PET-OMAD-S+D3(BJ) (machine-learned potential) gives In2Al5Sb4As3 (R3m) (at 1 GPa) (remark: without LO-TO splitting) a highest zone-center phonon frequency of 370 cm⁻¹. PET-OMat-S+D3(BJ) (machine-learned potential) gives HgMg2Se5Zn2 (R3m, #160) (under uniaxial strain of +2% in the [11-20] direction) a volume of 25.4 Å³ per atom. PBEsol predicts that Pb3SnSe4 (R-3m) (-2% biaxial strain in the (0001) plane) has a lowest optical phonon at the zone centre (negative if imaginary) of 41.10 cm⁻¹. LDA gives KBr (P42/mnm) a calculated smallest direct gap of 3.844 eV. In experiments on KBr (Fm-3m), the band gap is 7.4 eV. rSCAN predicts that CaN4SrTi2 (P4mm, #99) has a calculated smallest direct gap of 1.180 eV. PBEsol predicts that Ge2N2O (Cmc21, #36) (biaxial ε∥ = +1.6%, (001) plane) has a static dielectric constant of 7.7. vdW-DF-C09 gives TiV2Ir (F-43m) a formation energy of -0.52 eV per atom. MACE-MPA-0 (machine-learned potential) gives Bi2In2OS5 (P1, #1) a transverse speed of sound in a polycrystal of 1.606 km/s and an elastic Debye temperature of 186.9 K. SevenNet-0+D3(BJ) (machine-learned potential) predicts that SnPtS4 (P-3m1) has a shear modulus (Hill average) of 22.03 GPa, a Young's modulus (Hill average) of 58.14 GPa, an elastic constant C11 of 115.2 GPa, an elastic constant C12 of 49.57 GPa, an elastic constant C13 of 29.15 GPa and an elastic constant C33 of 64.83 GPa. RS-DDH gives weberite-type La3O7Ta (under uniaxial strain of -0.5% in the [100] direction) a calculated band gap of 5.58 eV. Measurements on unstrained La3O7Ta (orthorhombic weberite, Cmcm) find a band gap of 4.6 eV. r²SCAN predicts that Cs2La2SSe3 (P3m1, #156) (under biaxial strain of +1.5% in the (0001) plane, other dimensions fixed) has a mean distance to the nearest neighbour of 3.186 Å, a shortest distance from La to its first shell of neighbours of 2.972 Å and a longest distance from La to its first shell of neighbours of 3.063 Å. r²SCAN gives HfNb2O7 (Pa-3, #205) (at 4 gigapascals) a static dielectric constant of 11.1. r²SCAN predicts that Al2As5Ga4P (Pmm2, #25) (remark: doubtful) has a mean electron effective mass of 0.10 electron masses. WC gives AuHf2Ni (Amm2, #38) a density of states within about 0.2 eV of the Fermi level of 0.975 states/eV per atom and a mean Fermi velocity of 2.450 10⁵ m/s. HSE06 gives GeNiO3 (R-3, #148) a calculated band gap of 4.74 eV. MACE-MPA-0 (machine-learned potential) gives C2TaV3Zn2 (P3m1, #156) a formation energy of -0.38 eV per atom.